Calculated properties

Within PBEsol, monoclinic SnWO₅ (Cm) (at 5 GPa) is found to have an average volume per atom of 12 Å³/atom. Within LDA, trigonal MgCd₂CoO₄ (P3m1) (remark: not the ground state) is found to have a total magnetic moment per atom of 0.4 μB per atom. Within PBE, SnSiO4 (Cmmm) (-1% uniaxial strain along [001]) is found to have an average volume per atom of 10 Å³/atom. Within PBE, hexagonal Rb₅CuSe₃ (P-62m) (+3% equibiaxial strain in (11-20)) is found to have an energy relative to the unstrained structure of 3.704 meV atom⁻¹ and a half-trace of the in-plane stress tensor (compression negative) of 0.463 GPa. Within r2SCAN, tetragonal Ba₂SnPbO₆ (I4/m) (remark: doubtful) is found to have an ε_∞ (isotropic average) of 5.486 and an orientationally averaged refractive index in the long-wavelength limit of 2.342. HfTi (R-3m) was studied in PBE, where its D(E) averaged from about 0.2 eV below to about 0.2 eV above E_F equals 1.681 states/eV per atom, its average band velocity magnitude at E_F equals 3.609 10⁵ m/s and its total-energy difference E − E_C2 equals 96.75 meV atom⁻¹. Within HSEsol, a sheet of InI is found to have an EA of 2.6 eV. monoclinic Hf₃VO₈ (C2/m) (uniaxial [010] strain of +3%, laterally clamped) was studied in PBEsol, where its total magnetic moment per atom equals 0.1 μB per atom. Within PBE, cubic La₂Zr₂O₇ (Fd-3m) (+1.5% uniaxial strain parallel to [001]) is found to have an average volume per atom of 15 Å³/atom. As measured, unstrained La2Zr2O7 (Fd-3m) has a volume of 14.26 Å³/atom (diffraction). Within RPBE, cubic BaTiO3 (Pm-3m) (remark: doubtful: it includes the strain energy of another functional's geometry) is found to have a total-energy difference E − E_Amm2 of 15.09 meV atom⁻¹. orthorhombic Hf₃ZrO₈ (Amm2) (uniaxial [100] strain of +1.6%, laterally clamped) was studied in optB88-vdW, where its CBM effective mass equals 0.94 m0. Within PBE+D3(BJ), monoclinic Mo₄SeTe₇ (Pm) (+1% uniaxial strain parallel to [100]) is found to have a calculated bandgap of 0.0 eV. monoclinic Sn₅Si₆ (C2/c) (at 4 GPa) was studied in PBEsol, where its unit-cell edge length a equals 8.901 Å, its b-axis lattice constant equals 8.557 Å, its c equals 11.79 Å, its D_calc equals 5.696 g/cm³, its mean NN distance equals 2.554 Å and its shortest Sn nearest-neighbour distance equals 2.700 Å. Within rigid-ion Morse (force field), orthorhombic MgZn₂O₃ (Imm2) ((001)-plane biaxial strain: +3%, cell clamped out of plane) is found to have an energy relative to the unstrained structure of 17.77 meV atom⁻¹ and a half-trace of the in-plane stress tensor (compression negative) of 7.472 GPa. monoclinic PtPdNi₂Ge₄ (Pm) ((001)-plane biaxial strain: +2.25%, cell clamped out of plane) was studied in PBEsol, where its mean NN distance equals 2.440 Å, its shortest Pt nearest-neighbour distance equals 2.432 Å and its distance from Pt to its farthest first-shell neighbor equals 2.952 Å. LuZrPt4 (F-43m) was studied in PET-OMat-S (machine-learned potential), where its bulk modulus B equals 185 GPa. Within GFN1-xTB (tight binding), Al4As3Sb (Cm) (+4.5% biaxial strain in the (010) plane, other dimensions held) is found to have an energy relative to the unstrained structure of 39.14 meV atom⁻¹ and a half-trace of the in-plane stress tensor (compression negative) of 5.561 GPa. Within PET-OMat-S (machine-learned potential), cubic Sr₂PbMoO₆ (Fm-3m) is found to have a C11 of 199.6 GPa, a C12 of 43.13 GPa and a C44 of -282.5 GPa. Within PBEsol, monoclinic ZnCd₃S₄ (Cm) is found to have a shortest S nearest-neighbour distance of 2.342 Å and a distance from S to its farthest first-shell neighbor of 2.542 Å. Within MACE-MPA-0 (machine-learned potential), L21 TiAlRu₂ is found to have a bulk modulus B of 199 GPa. Within PBE+D4, tetragonal Ga₂Al₃P₅ (I-4m2) (lattice parameters set to Ga₂Al₃As₅ values) is found to have a calculated bandgap of 1.5 eV. LiScVO4 (Imma) was studied in PBE+U, where its total magnetic moment per atom equals 0.0 μB per atom. Within PBEsol, SnGeSi6 (P-42m) is found to have a lowest zone-centre optic mode frequency (negative when imaginary) of 75.80 cm-1. Within r2SCAN, monoclinic Li₃Fe₄NbO₈ (C2/m) is found to have a total magnetic moment per atom of 0.0 μB per atom.